monoclinic In2GeHfO7 [Cm, no. 8]
functional: DFT (PBE)
ΔHf: -2.07 eV/atom

WC-type NbN [P-6m2]
functional: DFT-LDA
crystal density: 8.557 g/cc
mean nearest-neighbour distance: 2.196 Å
unit-cell parameter a: 2.910 Å
cell length c: 2.829 Å
d_min(Nb–any atom): 2.196 Å
experimental value: a = 2.95, c = 2.772 Å (WC type, N-deficient, NbN0.80-NbN0.90); NbN (hexagonal): density 8.4 g/cm³

Zr4CAs4 [I4/mmm]
functional: DFT (PBEsol)
ΔHf: -0.36 eV/atom

SiSn [I-4m2]
functional: DFT (PBE)
ΔHf: 0.42 eV/atom

InGeSbTe4 [I-4m2]
functional: DFT (PBEsol)
unit-cell parameter a: 5.985 Å
cell length c: 11.76 Å
crystal density: 6.463 g/cc
mean nearest-neighbour distance: 2.952 Å
d_min(Sb–first shell): 2.992 Å
distance from antimony to the furthest atom in its first coordination sphere: 3.014 Å
experimental value: InGeSbTe4 (trigonal): density 6.4722 g/cm³ (X-ray density from lattice parameters)

PbSnSSe [P4/mmm], -1% uniaxial strain along [110]
functional: DFT-LDA
E(ε) − E(0): 1.341 meV atom⁻¹
stress along the uniaxial loading direction (positive for tension): -1.652 GPa

GeTe, sheet
functional: DFT (PBE)
E_vac − E_CBM: 3.37 eV

CsKCl2 [Cmcm], on the lattice of CsAgCl2
functional: DFT (PBEsol)
computed smallest direct gap: 4.723 eV

orthorhombic FeNiB2 [Pmn2_1, no. 31], -1.5% uniaxial strain parallel to [100]
functional: CHGNet 0.3.0 (machine-learned potential)
E(ε) − E(0): 0.777 meV atom⁻¹
stress along the uniaxial loading direction (positive for tension): -1.751 GPa

cubic ordered Ba0.5Ca0.5TiO3 [Fm-3m, no. 225], biaxial ε∥ = -1.2%, (001) plane
functional: DFT (PBEsol)
cell volume per atom: 11.9 Å^3/atom

hexagonal PbBPF10 [P-62m, no. 189]
functional: PW91
conduction-band effective mass: 1.26 mₑ

monoclinic LiMnOF2 [C2/c, no. 15]
functional: PBE+U
unit-cell parameter a: 9.704 Å
cell parameter along the b axis: 8.890 Å
cell length c: 5.305 Å
interaxial angle β in the conventional cell: 98.90 deg

cubic Zr3N4 [I-43d, no. 220]
functional: DFT (PBEsol)
bulk modulus K: 113 GPa
experimental value: Zr3N4 (cubic (c-Zr3N4), I-43d): bulk modulus 219 GPa

cubic NiW3 [Fm-3m, no. 225]
functional: DFT (PBE)
bulk modulus K: 267 GPa

YNbO4 [P21], -2.4% biaxial strain in the (100) plane
functional: HSE06@PBE
computed band gap: 4.38 eV
experimental value: unstrained YNbO4 (C2/c): band gap 4.4 eV (transmittance)

O1-NiO2 [P-3m1, no. 164], biaxial ε∥ = -1%, (0001) plane
functional: DFT (PBE)
computed smallest direct gap: 1.097 eV

α-CsPbI3 [Pm-3m]
functional: DFT (PBEsol)
ΔHf: -1.16 eV/atom
experimental value: CsPbI3 (Pnma): formation enthalpy -538.9 kJ/mol, or -1.117 eV/atom (solution calorimetry in DMSO)

Cs2NaYCl6 [Fm-3m], at 1.5 GPa
functional: revPBE
computed band gap: 5.17 eV

A7 Sb, under 1 GPa pressure
functional: SevenNet-l3i5 (machine-learned potential)
cell volume per atom: 31.3 Å^3/atom
experimental value: Sb (R-3m) at ambient pressure: volume 30.14 Å³/atom (diffraction)

orthorhombic Cd2ZnS2Se [Imm2, no. 44], -1.2% uniaxial strain parallel to [010]
functional: DFT (PBEsol)
remark: doubtful
ε∞ (isotropic average): 6.790
orientationally averaged refractive index in the long-wavelength limit: 2.606

tetragonal ordered Zr0.75Hf0.25O2 [P-4m2, no. 115], biaxial ε∥ = +2.25%, (001) plane
functional: MACE-MPA-0 (machine-learned potential)
remark: without LO-TO splitting
top zone-centre optical mode: 636 cm-1

tetragonal ordered Na0.5Li0.5ScSe2 [P4/mmm, no. 123]
functional: AM05
computed band gap: 0.00 eV

monoclinic Hf2ZrSe3Te3 [Cm, no. 8], -2% uniaxial strain parallel to [010]
functional: PBE+D3(BJ)
cell volume per atom: 26.4 Å^3/atom

hexagonal TaSiC2 [P6_3mc, no. 186], P3m1 chemical order, 50% hetero-pairs
functional: PET-OMat-S (machine-learned potential)
cell volume per atom: 12.4 Å^3/atom

rhombohedral ordered Sn0.2Si0.8 [R-3m, no. 166], biaxial ε∥ = +2.4%, (10-10) plane
functional: GFN1-xTB (tight binding)
E(ε) − E(0): 11.73 meV atom⁻¹
mean in-plane stress (negative in compression): 3.176 GPa

tetragonal Sc2InN3 [P4/mmm, no. 123], +4.5% uniaxial strain parallel to [001]
functional: MACE-MPA-0 (machine-learned potential)
cell volume per atom: 12.3 Å^3/atom

orthorhombic Nb2IrCo5 [Amm2, no. 38]
functional: DFT-LDA
electronic density of states near the Fermi level (within about 0.2 eV): 0.893 states/eV per atom

epsilon-FeSi [P213], +2% biaxial strain in the (111) plane
functional: r2SCAN+rVV10
computed smallest direct gap: 0.314 eV
experimental value: unstrained FeSi (cubic FeSi (B20), P213): smallest direct gap 0.07 eV (single crystal, 7 K, spectroscopic ellipsometry)

TiSi2O6 [C222], P2 order with 33% unlike pairs
functional: DFT (PBE)
remark: doubtful: it includes the strain energy of another functional's geometry
relative energy taking the C222 atomic ordering with 67% unlike-species pairs as zero: 14.37 meV atom⁻¹

monoclinic HfW3Mo2N6 [C2/m, no. 12]
functional: DFT (PBE)
d_min(Mo–first shell): 2.173 Å
distance from molybdenum to the furthest atom in its first coordination sphere: 2.277 Å

cubic Li2PdIn [F-43m, no. 216]
functional: DFT-LDA
electronic density of states near the Fermi level (within about 0.2 eV): 0.368 states/eV per atom
average electron speed at the Fermi level: 8.872 10⁵ m/s

γ-Ta5Si3, biaxial ε∥ = -1%, (0001) plane
functional: DFT (PBE)
unit-cell parameter a: 7.450 Å
cell length c: 5.307 Å
crystal density: 12.88 g/cc
mean nearest-neighbour distance: 2.596 Å
d_min(Si–first shell): 2.580 Å
distance from silicon to the furthest atom in its first coordination sphere: 3.070 Å
experimental value: unstrained Ta5Si3 (hexagonal, P63/mcm): a = 7.459, c = 5.215 Å (stabilized by carbon, nitrogen and boron), density 13060 kg/m³